DFT-PBEsol run on MnFe₅Co₂ intermetallic (Cmm2), (010) surface, d_slab = 5.9 Å (remark: doubtful) finished: largest spin moment on one atom = 2.727 μB
DFT (LDA) run on Cl2 Mn2 S1 (C2/m) finished: largest spin moment on one atom = 4.608 μB
DFT-PBEsol run on LiNbO3-type ZnGeO3 (R3c), Re substituting for Ge, 1 in 8 (remark: doubtful: differences from other cells or methods may come from unequal k-meshes, smearings or other settings) finished: largest spin moment on one atom = 1.523 μB
mBEEF run on Ca1 Cl2 I4 Rb1 V1 (C2) finished: largest spin moment on one atom = 2.035 μB
N12 run on Ba3CaRu2O9 (P63/mmc) (remark: not the ground state; doubtful: a missing or small moment may come from starting with too little spin, or none) finished: largest spin moment on one atom = 1.195 μB
r²SCAN+D3(BJ) run on Al2 As6 Ga5 Sb1 (R3m), neutral gallium monovacancy (VGa) (site 4 of 5), 42-atom supercell finished: largest spin moment on one atom = 0.265 μB
DFT-HSE06 run on Cl1 Ni1 O3 Sr2, slab model of the (100) surface, ≈8 Å thick, Ni → Co substitution at the outermost Ni sites finished: largest spin moment on one atom = 2.922 μB
DFT-PBEsol run on RaCrS2, (001) film, about 9 Å thick (on the ordered crystal's own axes), with O for the outermost S (remark: doubtful) finished: largest spin moment on one atom = 2.561 μB
DFT-PBEsol run on magnesium manganese gallium nitride Mg₂MnGaN₄ (Pmn2₁), (010) surface, d_slab = 11.4 Å finished: largest spin moment on one atom = 1.554 μB
DFT-HSE06 run on Cr1 Cs1 H6 Mg1 Rb1 (P3m1) (remark: doubtful: two programs disagree under PBEsol) finished: largest spin moment on one atom = 1.596 μB
DFT-PBEsol run on magnesium vanadium oxide Mg₄VO₅ (I4/m), (001) surface, d_slab = 6.4 Å (remark: not the ground state) finished: largest spin moment on one atom = 2.259 μB
DFT-r2SCAN run on BaFe2P2O8 (R-3) finished: largest spin moment on one atom = 3.654 μB; vs expt.: ordered moment 5 μB (for Fe, powder neutron diffraction)